Task: estimate the r²SCAN result for a silver dopant on a nickel site (Ag$_{\mathrm{Ni}}$) in NiP$_2$ (nickel phosphide) (Pnnm, No. 58) (12.5% Ag).
Answer: lattice parameter along the a axis 4.400 Å, lattice constant b 5.519 Å, cell length c 3.522 Å, mean dopant–neighbour distance over the 6 closest atoms 2.442 Å and lattice volume change on a per-atom basis 3.934 %

Q: What does HSE06 give for double perovskite Ca$_2$AlNbO$_6$?
A: The lattice parameter along the a axis is 5.354 Å, the lattice constant b is 5.416 Å, the cell length c is 9.287 Å, the mass per unit volume is 4.462 g/cm³, the average nearest-neighbor distance ⟨d$_{NN}$⟩ is 2.007 Å and the lattice parameter β (conventional cell) is 125.1 degrees.
Experiment gives it a = 5.378, b = 5.415 Å (X-ray powder diffraction, on the paper's own axes).

Task: estimate the PBEsol result for Fe$_2$Si (iron silicide) (P-3m1, No. 164).
Answer: lattice parameter along the a axis 3.883 Å, cell length c 4.776 Å, mass per unit volume 7.443 g/cm³, average nearest-neighbor distance ⟨d$_{NN}$⟩ 2.358 Å and mean separation ⟨d⟩ between iron and its 8 closest neighbors 2.385 Å
In experiments on it, a = 4.05, c = 5.09 Å (hexagonal). In experiments on Fe2Si (phase not stated), the density is 7 g/cm³.

Q: What does r2SCAN+D3(BJ) give for ordered SnS$_{0.75}$SeTe$_{0.25}$ (Pm, No. 6)?
A: The lattice parameter along the a axis is 6.561 Å, the lattice constant b is 3.804 Å and the cell length c is 12.55 Å.

Q: What does r²SCAN give for a bismuth dopant on an antimony site (Bi$_{\mathrm{Sb}}$) in ordered ZnSnP$_{1.5}$Sb$_{0.5}$ (C2, No. 5) (1 in 4)?
A: The lattice parameter along the a axis is 13.02 Å, the lattice constant b is 5.822 Å, the cell length c is 5.841 Å, the mean dopant–neighbour distance over the 4 closest atoms is 2.754 Å and the lattice volume change on a per-atom basis is 0.538 %.

Task: estimate the r²SCAN result for orthorhombic MgSiN$_2$.
Answer: lattice parameter along the a axis 5.272 Å, lattice constant b 6.453 Å and cell length c 4.985 Å
As measured, it has a = 5.271, b = 6.469, c = 4.984 Å (10 K, time-of-flight neutron powder diffraction, on the paper's own axes).

Q: What does r²SCAN give for KSr$_2$RuO$_5$ (potassium strontium ruthenium oxide) (Immm, No. 71) (remark: not the ground state)?
A: The lattice parameter along the a axis is 3.927 Å, the lattice constant b is 6.125 Å, the cell length c is 11.36 Å, the mass per unit volume is 4.804 g/cm³, the average nearest-neighbor distance ⟨d$_{NN}$⟩ is 2.188 Å and the minimum distance between any two atoms is 1.963 Å.

Task: estimate the r²SCAN result for Pb2SeTe (Pmmn).
Answer: lattice parameter along the a axis 4.482 Å, lattice constant b 6.394 Å and cell length c 8.978 Å

Q: What does r²SCAN give for CdSn2Te3 (I4/mmm)?
A: The lattice parameter along the a axis is 4.441 Å, the cell length c is 18.76 Å, the mass per unit volume is 6.578 g/cm³, the average nearest-neighbor distance ⟨d$_{NN}$⟩ is 3.078 Å and the minimum distance between any two atoms is 3.063 Å.

Task: estimate the r²SCAN result for a lutetium dopant on an yttrium site (Lu$_{\mathrm{Y}}$) in Y$_2$GaTe (yttrium gallium telluride) (R-3m, No. 166) (1 in 14).
Answer: lattice parameter along the a axis 4.109 Å, cell length c 22.57 Å, mean dopant–neighbour distance over the 6 closest atoms 2.983 Å and lattice volume change on a per-atom basis -0.470 %

Q: What does r²SCAN give for Ir substituting for Pt in BaMgPt2Zn (I-4m2) (1 in 10)?
A: The lattice parameter along the a axis is 4.312 Å, the cell length c is 11.59 Å, the mean dopant–neighbour distance over the 5 closest atoms is 2.624 Å and the lattice volume change on a per-atom basis is -0.375 %.

Q: What does r²SCAN give for InGaTe (indium gallium telluride) (P3m1, No. 156)?
A: The lattice parameter along the a axis is 4.229 Å, the cell length c is 5.323 Å, the mass per unit volume is 6.288 g/cm³, the average nearest-neighbor distance ⟨d$_{NN}$⟩ is 2.942 Å and the minimum distance between any two atoms is 2.916 Å.

Task: estimate the r²SCAN result for In8P4As3Sb (Cm).
Answer: lattice parameter along the a axis 28.12 Å, lattice constant b 4.286 Å and cell length c 7.427 Å

Q: What does r²SCAN give for HfMoSi (hafnium molybdenum silicide) (P-62m, No. 189)?
A: The lattice parameter along the a axis is 7.026 Å, the cell length c is 3.456 Å, the mass per unit volume is 10.20 g/cm³, the average nearest-neighbor distance ⟨d$_{NN}$⟩ is 2.622 Å and the minimum distance between any two atoms is 2.506 Å.

Task: estimate the r²SCAN result for RhCuSe4 (P2/m).
Answer: lattice parameter along the a axis 4.965 Å, lattice constant b 3.636 Å, cell length c 6.875 Å, mass per unit volume 6.459 g/cm³, average nearest-neighbor distance ⟨d$_{NN}$⟩ 2.415 Å and lattice parameter β (conventional cell) 92.27 degrees

Task: estimate the r²SCAN result for ordered InSn$_{0.5}$Ge$_{0.5}$Te$_2$ (P2/m, No. 10).
Answer: lattice parameter along the a axis 7.579 Å, lattice constant b 4.398 Å and cell length c 7.586 Å